Simulation summary

We ran r2SCAN on Li2(SH)(SeH) [Pm] and found that its V/N is 17.1 Å^3/atom. We ran r2SCAN on CaMgRh2Ge2 [P-3m1] and found that its V/N is 18.2 Å^3/atom. We ran r2SCAN on RhPdPt4 [Fddd] and found that its V/N is 15.0 Å^3/atom. When MnFePd4 [Cmmm] is calculated with r2SCAN, the V/N is 14.5 Å^3/atom. When LaSnSb2 [P4/nmm] is calculated with r2SCAN+rVV10, the V/N is 29.4 Å^3/atom. When Na2PaHfTe4 [P2/m] is calculated with r2SCAN+rVV10, the V/N is 29.2 Å^3/atom. We ran r2SCAN+rVV10 on Cs2Po [Fm-3m] and found that its V/N is 61.5 Å^3/atom. We ran r2SCAN+rVV10 on Cs3ThU2Te6 [C2/m] and found that its V/N is 40.4 Å^3/atom. We ran r2SCAN on K3ScF6 [P21/c] and found that its V/N is 17.2 Å^3/atom. When MgSe [Pm-3n] is calculated with r2SCAN+rVV10, the V/N is 32.2 Å^3/atom. When NaCaTmBr6 [P-31c] is calculated with r2SCAN+rVV10, the V/N is 31.3 Å^3/atom. When BaAgGa3 [I4mm] is calculated with r2SCAN, the V/N is 23.0 Å^3/atom. We ran r2SCAN on HfRuIrAl [F-43m] and found that its V/N is 15.2 Å^3/atom. We ran r2SCAN on YSc3Fe [Pm-3m] and found that its V/N is 24.1 Å^3/atom. When cubic CsClO4 [F-43m] is calculated with r2SCAN, the V/N is 20.5 Å^3/atom. Measurements on CsClO4 (F-43m) find a volume of 21.01 Å³/atom (diffraction). When KNp(SO4)2 [P-1] is calculated with r2SCAN, the V/N is 13.3 Å^3/atom. Experimentally, it has a volume of 13.09 Å³/atom (100 K, diffraction). We ran r2SCAN+U on Ca2MnO4 [I4/mmm] and found that its V/N is 11.5 Å^3/atom. When GaAlBi [P-1] is calculated with r2SCAN, the V/N is 23.8 Å^3/atom. When HfZn2Al5 [C2/m] is calculated with r2SCAN, the V/N is 16.5 Å^3/atom. We ran r2SCAN on HgZn3(CO3)4 [R32] and found that its V/N is 10.2 Å^3/atom. We ran r2SCAN on Ti3Al5 [P4/mmm] and found that its V/N is 15.8 Å^3/atom. When ScPdSi [P-62m] is calculated with r2SCAN, the V/N is 16.4 Å^3/atom. We ran r2SCAN on Y2RuRh [P4/mmm] and found that its V/N is 19.7 Å^3/atom. We ran r2SCAN on Mg7Sn5 [C2/m] and found that its V/N is 25.9 Å^3/atom.